When Ti2BN (space group Cmcm) is calculated with DFT-r2SCAN, the plasma frequency ω<sub>p</sub> is 3.8 eV, the rms Fermi velocity √⟨v_F²⟩ is 0.39 ×10⁶ m/s, the N_↑(E<sub>F</sub>) + N_↓(E<sub>F</sub>) is 0.37 per eV per atom, the EPC constant λ is 0.37, the transport electron-phonon coupling constant is 0.49 and the energy below which phonons contribute 50% of the transport coupling constant λ<sub>tr</sub> is 31 meV.
When hexagonal Ti<sub>5</sub>Ge<sub>3</sub>C (space group P6<sub>3</sub>/mcm) is calculated with DFT-r2SCAN, the plasma frequency ω<sub>p</sub> is 2.7 eV, the rms Fermi velocity √⟨v_F²⟩ is 0.26 ×10⁶ m/s, the ħω_ln is 20 meV, the Allen–Dynes root-mean-square phonon frequency ω<sub>2</sub> is 27 meV, the electron-phonon coupling constant λ times mean square phonon energy is 330 meV² and the energy below which phonons contribute 50% of the EPC constant λ is 20 meV.
We ran PBEsol+SOC on LaMg2Sb2 (space group P-3m1) and found that its plasma frequency along the a axis is 3.9 eV and its plasma energy along the c axis is 1.1 eV.
When YPt2Sn (space group P63/mmc) is calculated with PBEsol+SOC, the plasma frequency ω<sub>p</sub> is 4.4 eV, the rms Fermi velocity √⟨v_F²⟩ is 0.55 ×10⁶ m/s, the ħω_ln is 12 meV, the Allen–Dynes root-mean-square phonon frequency ω<sub>2</sub> is 14 meV, the electron-phonon coupling constant λ times mean square phonon energy is 61 meV² and the energy below which phonons contribute 50% of the EPC constant λ is 11 meV.
We ran PBEsol+SOC on NaPt3B (space group P6/mmm) and found that its plasma frequency along the a axis is 4.9 eV and its plasma energy along the c axis is 5.6 eV.
When orthorhombic La<sub>3</sub>Sn<sub>7</sub> (space group Cmmm) is calculated with DFT-r2SCAN, the plasma frequency ω<sub>p</sub> is 3.5 eV, the rms Fermi velocity √⟨v_F²⟩ is 0.55 ×10⁶ m/s, the ħω_ln is 3.7 meV, the Allen–Dynes root-mean-square phonon frequency ω<sub>2</sub> is 7.7 meV, the electron-phonon coupling constant λ times mean square phonon energy is 57 meV² and the energy below which phonons contribute 50% of the EPC constant λ is 4.3 meV.
We ran DFT-r2SCAN on Ca2In (space group Pnma) and found that its plasma frequency along the a axis is 2.1 eV, its b-axis plasma energy is 1.9 eV and its plasma energy along the c axis is 1.5 eV.
We ran PBEsol+SOC on TaSi2 (space group I4/mmm) and found that its plasma frequency ω<sub>p</sub> is 5.6 eV, its rms Fermi velocity √⟨v_F²⟩ is 0.79 ×10⁶ m/s, its ħω_ln is 25 meV, its Allen–Dynes root-mean-square phonon frequency ω<sub>2</sub> is 31 meV, its electron-phonon coupling constant λ times mean square phonon energy is 280 meV² and its energy below which phonons contribute 50% of the EPC constant λ is 32 meV. As measured, TaSi2 (P6222) has a plasma energy of 2.6 eV (Drude fit to optical constants).
When B19 MoIr (space group Pmma) is calculated with DFT-r2SCAN, the plasma frequency ω<sub>p</sub> is 7.0 eV, the rms Fermi velocity √⟨v_F²⟩ is 0.65 ×10⁶ m/s, the N_↑(E<sub>F</sub>) + N_↓(E<sub>F</sub>) is 0.65 per eV per atom, the EPC constant λ is 0.54, the transport electron-phonon coupling constant is 0.53 and the energy below which phonons contribute 50% of the transport coupling constant λ<sub>tr</sub> is 22 meV.
When MgAg4Zn4 (space group I4/mmm) is calculated with DFT-r2SCAN, the plasma frequency along the a axis is 8.2 eV and the plasma energy along the c axis is 9.0 eV.
When tetragonal Pd<sub>5</sub>HgAs (space group P4/mmm) is calculated with PBEsol+SOC, the plasma frequency along the a axis is 4.9 eV and the plasma energy along the c axis is 5.2 eV.
We ran DFT-r2SCAN on breithauptite (nickel antimonide) (space group P6<sub>3</sub>/mmc) and found that its plasma frequency ω<sub>p</sub> is 6.4 eV, its rms Fermi velocity √⟨v_F²⟩ is 0.82 ×10⁶ m/s, its N_↑(E<sub>F</sub>) + N_↓(E<sub>F</sub>) is 0.41 per eV per atom, its EPC constant λ is 0.28, its transport electron-phonon coupling constant is 0.31 and its energy below which phonons contribute 50% of the transport coupling constant λ<sub>tr</sub> is 14 meV.
We ran DFT-PBEsol on tetragonal FeSb<sub>2</sub>O<sub>6</sub> (space group P4<sub>2</sub>/mnm) and found that its ħω_p (majority spin) is 1.4 eV, its majority-spin DOS at E<sub>F</sub> is 0.017 per eV per atom, its majority-spin electron–phonon coupling constant λ is 0.09, its transport EPC parameter in the majority spin channel is 0.10, its ħω_p (minority spin) is 1.1 eV and its density of states at the Fermi energy in the minority spin channel is 0.22 per eV per atom.
We ran DFT-r2SCAN on hexagonal MoAl<sub>5</sub> (space group P6<sub>3</sub>22) and found that its plasma frequency ω<sub>p</sub> is 3.8 eV, its rms Fermi velocity √⟨v_F²⟩ is 0.72 ×10⁶ m/s, its ħω_ln is 29 meV, its Allen–Dynes root-mean-square phonon frequency ω<sub>2</sub> is 32 meV, its electron-phonon coupling constant λ times mean square phonon energy is 170 meV² and its energy below which phonons contribute 50% of the EPC constant λ is 30 meV.
When hexagonal HfMoP (space group P-62m) is calculated with DFT-r2SCAN, the plasma frequency along the a axis is 2.1 eV and the plasma energy along the c axis is 3.4 eV.
We ran DFT-r2SCAN on YPd2Si2 (space group I4/mmm) and found that its plasma frequency ω<sub>p</sub> is 5.6 eV, its rms Fermi velocity √⟨v_F²⟩ is 0.70 ×10⁶ m/s, its N_↑(E<sub>F</sub>) + N_↓(E<sub>F</sub>) is 0.41 per eV per atom, its EPC constant λ is 0.38, its transport electron-phonon coupling constant is 0.40 and its energy below which phonons contribute 50% of the transport coupling constant λ<sub>tr</sub> is 15 meV.
We ran DFT-r2SCAN on hexagonal YNi<sub>6</sub>Ge<sub>4</sub> (space group P-6m2) and found that its plasma frequency along the a axis is 2.9 eV and its plasma energy along the c axis is 3.6 eV.
When tetragonal ordered Hf<sub>0.2</sub>Zr<sub>0.8</sub>C (space group I4/mmm) is calculated with DFT-r2SCAN, the plasma frequency ω<sub>p</sub> is 3.2 eV, the rms Fermi velocity √⟨v_F²⟩ is 0.62 ×10⁶ m/s, the N_↑(E<sub>F</sub>) + N_↓(E<sub>F</sub>) is 0.13 per eV per atom, the EPC constant λ is 0.20, the transport electron-phonon coupling constant is 0.22 and the energy below which phonons contribute 50% of the transport coupling constant λ<sub>tr</sub> is 55 meV.
When tetragonal ScHfN<sub>2</sub> (space group P4/mmm) is calculated with DFT-r2SCAN, the plasma frequency along the a axis is 7.0 eV and the plasma energy along the c axis is 6.7 eV.
When hexagonal Zr<sub>6</sub>RuTe<sub>2</sub> (space group P-62m) is calculated with DFT-r2SCAN, the plasma frequency ω<sub>p</sub> is 3.5 eV, the rms Fermi velocity √⟨v_F²⟩ is 0.40 ×10⁶ m/s, the N_↑(E<sub>F</sub>) + N_↓(E<sub>F</sub>) is 0.65 per eV per atom, the EPC constant λ is 0.61, the transport electron-phonon coupling constant is 0.71 and the energy below which phonons contribute 50% of the transport coupling constant λ<sub>tr</sub> is 13 meV.
When D03 LaMg<sub>3</sub> is calculated with DFT-r2SCAN, the plasma frequency ω<sub>p</sub> is 4.1 eV, the rms Fermi velocity √⟨v_F²⟩ is 0.61 ×10⁶ m/s, the ħω_ln is 14 meV, the Allen–Dynes root-mean-square phonon frequency ω<sub>2</sub> is 18 meV, the electron-phonon coupling constant λ times mean square phonon energy is 90 meV² and the energy below which phonons contribute 50% of the EPC constant λ is 10 meV.
We ran DFT-r2SCAN on rhombohedral tin triphosphide (SnP<sub>3</sub>) (space group R-3m) and found that its plasma frequency ω<sub>p</sub> is 3.7 eV, its rms Fermi velocity √⟨v_F²⟩ is 0.72 ×10⁶ m/s, its N_↑(E<sub>F</sub>) + N_↓(E<sub>F</sub>) is 0.21 per eV per atom, its EPC constant λ is 0.36, its transport electron-phonon coupling constant is 0.34 and its energy below which phonons contribute 50% of the transport coupling constant λ<sub>tr</sub> is 18 meV.
We ran PBEsol+SOC on tetragonal LaPtAgAl<sub>2</sub> (space group P4/nmm) and found that its plasma frequency along the a axis is 4.6 eV and its plasma energy along the c axis is 2.3 eV.
We ran DFT-r2SCAN on tetragonal pentaniobium trisilicide (Nb<sub>5</sub>Si<sub>3</sub>) (space group I4/mcm) and found that its plasma frequency along the a axis is 3.7 eV and its plasma energy along the c axis is 3.8 eV.
When Al2Au2Tb (space group #129) is calculated with DFT-r2SCAN, the plasma frequency along the a axis is 6.0 eV and the plasma energy along the c axis is 4.7 eV.
When YPdSn (space group P-62m) is calculated with DFT-r2SCAN, the plasma frequency ω<sub>p</sub> is 3.0 eV, the rms Fermi velocity √⟨v_F²⟩ is 0.47 ×10⁶ m/s, the ħω_ln is 12 meV, the Allen–Dynes root-mean-square phonon frequency ω<sub>2</sub> is 14 meV, the electron-phonon coupling constant λ times mean square phonon energy is 39 meV² and the energy below which phonons contribute 50% of the EPC constant λ is 12 meV.
We ran DFT-r2SCAN on orthorhombic Sc<sub>3</sub>NiC<sub>4</sub> (space group Immm) and found that its plasma frequency ω<sub>p</sub> is 2.6 eV, its rms Fermi velocity √⟨v_F²⟩ is 0.37 ×10⁶ m/s, its ħω_ln is 41 meV, its Allen–Dynes root-mean-square phonon frequency ω<sub>2</sub> is 50 meV, its electron-phonon coupling constant λ times mean square phonon energy is 680 meV² and its energy below which phonons contribute 50% of the EPC constant λ is 45 meV.
We ran DFT-r2SCAN on tetragonal Hf<sub>2</sub>In<sub>5</sub> (space group P4/mbm) and found that its plasma frequency ω<sub>p</sub> is 3.4 eV, its rms Fermi velocity √⟨v_F²⟩ is 0.49 ×10⁶ m/s, its ħω_ln is 12 meV, its Allen–Dynes root-mean-square phonon frequency ω<sub>2</sub> is 14 meV, its electron-phonon coupling constant λ times mean square phonon energy is 53 meV² and its energy below which phonons contribute 50% of the EPC constant λ is 13 meV.
When Zr3O (space group P6322) is calculated with DFT-r2SCAN, the plasma frequency along the a axis is 1.9 eV and the plasma energy along the c axis is 3.3 eV.
We ran DFT-r2SCAN on tetragonal CaIn (space group I4/mmm) and found that its plasma frequency ω<sub>p</sub> is 4.1 eV, its rms Fermi velocity √⟨v_F²⟩ is 0.67 ×10⁶ m/s, its ħω_ln is 10 meV, its Allen–Dynes root-mean-square phonon frequency ω<sub>2</sub> is 13 meV, its electron-phonon coupling constant λ times mean square phonon energy is 56 meV² and its energy below which phonons contribute 50% of the EPC constant λ is 9.6 meV.
We ran PBEsol+SOC on hexagonal YZnSn (space group P6<sub>3</sub>/mmc) and found that its plasma frequency along the a axis is 2.9 eV and its plasma energy along the c axis is 2.0 eV.
We ran DFT-r2SCAN on Pd5ZnSe (space group P4/mmm) and found that its plasma frequency ω<sub>p</sub> is 3.0 eV, its rms Fermi velocity √⟨v_F²⟩ is 0.48 ×10⁶ m/s, its N_↑(E<sub>F</sub>) + N_↓(E<sub>F</sub>) is 0.23 per eV per atom, its EPC constant λ is 0.20, its transport electron-phonon coupling constant is 0.22 and its energy below which phonons contribute 50% of the transport coupling constant λ<sub>tr</sub> is 9.3 meV.